Within HSE06, VW (space group Fd$\bar{3}$m) (lattice fixed to that of TaW) is found to have a computed band gap E$_{g}$ of 0.00 eV.

Si$_{3}$Sn (space group Pmmn) was studied in CAM-B3LYP, where its computed band gap E$_{g}$ equals 3.44 eV.

Within vdW-DF, CaPt$_{3}$Sc$_{2}$ (space group P4/mmm) is found to have a computed band gap E$_{g}$ of 0.00 eV.

RhNiAs (space group F-43m) was studied in PBEsol+DMFT, where its computed band gap E$_{g}$ equals 0.00 eV.

Within HSE06, Ag2CuTaTe4 (space group P-42m) (at 6 GPa) is found to have a computed band gap E$_{g}$ of 1.52 eV.

As measured, MgO3Zn2 (alloy, P63mc) has a band gap of 3.99 eV (film, optical transmission). MgO$_{3}$Zn$_{2}$ (space group P3m1) was studied in CAM-B3LYP, where its computed band gap E$_{g}$ equals 6.13 eV.

Within HSE06, LiNOPb (space group R3m) is found to have a computed band gap E$_{g}$ of 0.73 eV.

barium yttrium oxide (BaY$_{2}$O$_{4}$) (space group Fd$\bar{3}$m) was studied in HSE06, where its computed band gap E$_{g}$ equals 4.82 eV.

Within HSE06, CdF$_{6}$Tl$_{2}$Zn (space group Fm$\bar{3}$m) is found to have a computed band gap E$_{g}$ of 5.24 eV.

Within TASK, ZnAl4Sb4S (space group R3m) is found to have a computed band gap E$_{g}$ of 1.42 eV.

Cd$_{3}$MgS$_{3}$Se (space group P3m1) ((0001) in-plane biaxial strain of -1.2%) was studied in HSE06, where its computed band gap E$_{g}$ equals 1.99 eV.

Within r2SCAN0, Ge$_{2}$SeTe (space group R3m) (uniaxial strain ε = +1.5% along [1$\bar{1}$00]) is found to have a computed band gap E$_{g}$ of 1.03 eV.

Within LC-ωPBE, GeN$_{4}$Sc$_{2}$Zn (space group Pm) is found to have a computed band gap E$_{g}$ of 7.46 eV.

Within r²SCAN, LaMg$_{4}$Si$_{3}$ (space group P4/mmm) (lattice fixed to that of Mg$_{4}$LaGa$_{3}$) is found to have a computed band gap E$_{g}$ of 0.00 eV.

Cs2PtF4Cl2 (space group I4/mmm) was studied in MN12-SX, where its computed band gap E$_{g}$ equals 3.83 eV.

Within HISS, AsMgScY$_{2}$ (space group P4/mmm) is found to have a computed band gap E$_{g}$ of 0.00 eV.

Within r2SCAN+D3(BJ), Na$_{2}$O$_{6}$OsSr (space group Fm$\bar{3}$m) is found to have a computed band gap E$_{g}$ of 1.16 eV.

In the lab, LaZn (Pm-3m) shows a band gap of 0 eV (B2, a metal, no gap). CsCl-type LaZn was studied in HSE06, where its computed band gap E$_{g}$ equals 0.00 eV.

I$_{5}$PRb$_{2}$ (space group I4mm) was studied in PBEsol+D3(BJ), where its computed band gap E$_{g}$ equals 1.55 eV.

Within r²SCAN, AuGaTe$_{2}$ (space group I$\bar{4}$2d) (lattice fixed to that of AuInTe$_{2}$) is found to have a computed band gap E$_{g}$ of 0.00 eV.

Experimentally, RbI (rocksalt, Fm-3m) has a band gap of 6.1 eV. rubidium iodide (RbI) (space group F$\bar{4}$3m) was studied in B3PW91, where its computed band gap E$_{g}$ equals 5.35 eV.

Experiment gives CaCl2 (Pnnm) a band gap of 10.5 eV (single crystal, XPS and quantum yield). Within HSE06, tetragonal calcium dichloride is found to have a computed band gap E$_{g}$ of 6.87 eV.

Within MS-B86bl, Co$_{4}$LuY$_{3}$ (space group Cm) is found to have a computed band gap E$_{g}$ of 0.00 eV.

Au$_{2}$BaP$_{4}$ (space group Fddd) ((010)-plane biaxial strain: +2%, cell clamped out of plane) was studied in WC (remark: doubtful: the gap is so narrow that the bands may be crossed or inverted), where its computed band gap E$_{g}$ equals 0.09 eV.